| crystal | symmetry | method | remark | formation energy from the elements [eV/atom] | measured |
|---|---|---|---|---|---|
| HfSSe | P-6m2 | PET-OMat-S (machine-learned potential) | doubtful: it includes the strain energy of another functional's geometry | -1.24 | - |
| Sr2ZrPbO6 | Amm2 | vdW-DF | doubtful: it includes the strain energy of another functional's geometry | -2.73 | - |
| In2PAs | Ima2 | PBEsol | - | -0.19 | - |
| CGeSi | Imma | PBEsol | - | 0.68 | - |
| InCuTa2O6 (indium copper tantalum oxide) | R32 | PBEsol | - | -2.05 | - |
| CoPtNiSi6 (cobalt platinum nickel silicide) | P3m1 | PBEsol | - | -0.52 | - |
| Cu2InAlO4 | P-3m1 | PW91 | - | -1.52 | - |
| intermetallic CoPtCu | P3m1 | r²SCAN | not the ground state; doubtful: it includes the strain energy of another functional's geometry | 0.00 | - |
| ScGaAl2O6 | R3 | RPBE | doubtful: it includes the strain energy of another functional's geometry | -2.65 | - |
| V2GeSi3 | C2 | MS2 | doubtful: it includes the strain energy of another functional's geometry | -0.28 | - |
| InGaAl4N6 (indium gallium aluminum nitride) | Cm | r²SCAN | doubtful: it includes the strain energy of another functional's geometry | -1.21 | - |
| CuCrO2 (copper chromium oxide) | C2/m | PBE | - | -1.45 | CuCrO2 (delafossite 3R, R-3m): formation enthalpy = -670.8 kJ/mol (powder, 298 K, third-law analysis of literature emf data with measured heat capacity) |